Computed values

crystal & symmetry & case & method & result & expt. \\
\hline
ordered Ge$_{0.5}$Si$_{0.5}$O$_2$ & P2/c, no. 13 & biaxially strained by +1% in the (001) plane & PET-OMAD-S (machine-learned potential) & volume 9 Å³/atom & - \\
Se2 V1 & - & sheet & PBE & net moment 0.3 μB/atom & - \\
ScYAl2N4 & Pm & - & PBEsol & hole mass (harmonic mean over directions) 1.753 m_e & - \\
HgO & P3221 & -0.75% uniaxial strain along [1-100] & r²SCAN+D3(BJ)-ATM & energy relative to the unstrained cell 0.113 meV/atom; uniaxial stress, positive in tension -0.294 GPa & - \\
Al2 In1 Sb3 & P1, no. 1 & - & r2SCAN & lattice constant a 4.461 Å; lattice constant b 7.708 Å; lattice constant c 11.77 Å; density 4.730 g/cm³; mean distance to the nearest neighbour 2.694 Å; shortest distance from Sb to its first shell of neighbours 2.648 Å & - \\
Au2WS4 & P-42m & -3% uniaxial strain along [110] & PBE0@PBE & theoretical smallest direct gap 2.318 eV & - \\
Al1 H6 Li3 & R$\bar{3}$, no. 148 & uniaxial [0001] strain of +3% & MS2 & hole mass (harmonic mean over directions) 1.054 m_e & - \\
C2 Co1 N2 S2 & - & sheet, +1.5% in-plane uniaxial strain perpendicular to the shortest lattice vector & HSE03 & net moment 0.1 μB/atom & - \\
La2 O9 V2 & C2/m, no. 12 & - & PBEsol & mean distance from the V site to its 6 nearest neighbours 1.885 Å & - \\
ordered Sn$_{0.5}$Si$_{0.5}$S$_2$ & I$\bar{4}$, no. 82 & using the SnGeS$_4$ cell parameters & PBEsol & mean distance to the nearest neighbour 2.188 Å; mean distance from the Si site to its 4 nearest neighbours 2.139 Å & - \\
ordered In$_{0.5}$Ga$_{0.5}$S & P6$_3$mc, no. 186 & - & rVV10 & mean electron mass 0.12 m_e & - \\
α-quartz GeO2 & P3221 & +1.5% uniaxial strain along [1-100] & PBEsol & energy relative to the unstrained cell 0.303 meV/atom; uniaxial stress, positive in tension 0.656 GPa & - \\
O3 Sb2 & Fd$\bar{3}$m, no. 227 & - & LDA & theoretical band gap 2.9 eV & optical gap 4.0 eV (roughly, for indirect transitions, at an unstated temperature, by optical measurements) \\
Bi1 Ge1 Sb1 Te4 & - & sheet & HSE06 & theoretical band gap 1.2 eV & - \\
ordered In$_{0.5}$Al$_{0.5}$P$_{0.5}$Sb$_{0.5}$ & R3m, no. 160 & biaxially strained by +2% in the (0001) plane & r2SCAN & lowest optical phonon at the zone centre (negative if imaginary) 55.16 cm⁻¹ & - \\
alpha-cristobalite SiO$_2$ & - & - & Vashishta (force field) & volume 14 Å³/atom & volume 14.27 Å³/atom (diffraction) \\